{"compound": "K3OI", "space_group": "P63/mmc", "method": "PBE", "calculated band gap [eV]": 0.75}
{"compound": "KNa₂O₄V", "space_group": "Cmcm", "method": "HSE06", "calculated band gap [eV]": 5.59}
{"compound": "t-BaF₄Sn", "method": "HSE06", "calculated band gap [eV]": 4.58}
{"compound": "Cu₃O₄V", "space_group": "I4̄2m", "method": "HSE06", "calculated band gap [eV]": 1.80, "expt.": "optical gap 1.17 eV (roughly, at an unstated temperature, by diffuse reflectance, on a powder)"}
{"compound": "PbICl", "space_group": "Pnma", "method": "HSE06", "calculated band gap [eV]": 3.54}
{"compound": "Be₂F₅Na", "space_group": "C2", "method": "HSE06", "calculated band gap [eV]": 9.21}
{"compound": "AsIn₂Sb", "space_group": "I4̄2d", "method": "HSE06+D3", "calculated band gap [eV]": 0.54, "expt.": "InAs0.50Sb0.50 (alloy, zinc blende, F-43m): band gap 0.11 eV (film, 5 K, magneto-infrared transmission)"}
{"compound": "AsIn₄P₃", "space_group": "I4̄2m", "method": "GW (G0W0@r²SCAN)", "calculated band gap [eV]": 1.10}
{"compound": "BeO", "space_group": "Pnnm", "method": "r2SCAN", "calculated band gap [eV]": 8.38, "expt.": "BeO (wurtzite, P63mc): band gap 10.6 eV"}
{"compound": "F₃Y", "space_group": "I4̄", "method": "r2SCAN", "calculated band gap [eV]": 7.93}
{"compound": "CsLuSe₅Zn₃", "space_group": "R3m", "method": "r²SCAN+rVV10", "calculated band gap [eV]": 2.02}
{"compound": "Tl4Ca3Mn2S7", "space_group": "P-3m1", "method": "r2SCAN", "calculated band gap [eV]": 0.95}
{"compound": "BaCu2Te2", "space_group": "Pnma", "method": "HSE06", "calculated band gap [eV]": 1.29}
{"compound": "Li2Mn3Zn2As4", "space_group": "I-42m", "method": "HSE06", "calculated band gap [eV]": 1.56}
{"compound": "Cl₄Fe₂O", "space_group": "C2/m", "method": "r²SCAN+rVV10", "calculated band gap [eV]": 2.05}
{"compound": "In₂Se₂Te₂Zn", "space_group": "C2", "method": "HSE06", "calculated band gap [eV]": 1.48}
{"compound": "BaCuS₃Tl", "space_group": "Cmcm", "method": "HSE06", "calculated band gap [eV]": 0.28}
{"compound": "Mo₂Rb₅S₁₀Sc₃", "space_group": "C2/m", "method": "HSE06", "calculated band gap [eV]": 1.91}
{"compound": "B₂F₂O₃Pb", "space_group": "P2₁", "method": "HSE06", "calculated band gap [eV]": 6.06}
{"compound": "AuNb₆Pt", "space_group": "Pm3̄", "method": "r2SCAN", "calculated band gap [eV]": 0.00}
{"compound": "CsIMnO₆", "space_group": "P312", "method": "HSE06", "calculated band gap [eV]": 4.11}
{"compound": "SrO2", "space_group": "P63/mmc", "method": "HSE06", "calculated band gap [eV]": 4.79}
{"compound": "AlO₅SmSr₂", "space_group": "Fmmm", "method": "HSE06", "remark": "4f levels left out", "calculated band gap [eV]": 4.96}
{"compound": "CeNb₃O₉", "space_group": "Pmmm", "method": "r2SCAN", "calculated band gap [eV]": 0.00}
{"compound": "LaN₂OV", "space_group": "Cmcm", "method": "PBE", "calculated band gap [eV]": 1.36}
{"compound": "LiMgMn₃N₃", "space_group": "P2₁/m", "method": "r2SCAN", "calculated band gap [eV]": 0.00}
{"compound": "O₈Pd₃Sr₂", "space_group": "C2/m", "method": "PBE", "calculated band gap [eV]": 0.77}
{"compound": "Nb₂SiTe₄", "space_group": "P2₁/c", "method": "r2SCAN", "calculated band gap [eV]": 0.22, "expt.": "band gap 0.39 eV (monoclinic layered, 77 K, scanning tunnelling spectroscopy)"}
{"compound": "TmTaO4", "space_group": "P2/c", "method": "r2SCAN", "remark": "4f levels left out", "calculated band gap [eV]": 4.61}
{"compound": "MgCoWCl7", "space_group": "P2/c", "method": "r²SCAN+U+rVV10", "calculated band gap [eV]": 2.56}
{"compound": "Zr2Ru6B", "space_group": "Fm-3m", "method": "r2SCAN", "calculated band gap [eV]": 0.00}
{"compound": "GaGeIr₂Nb₂", "space_group": "P4̄m2", "method": "PBE", "calculated band gap [eV]": 0.00}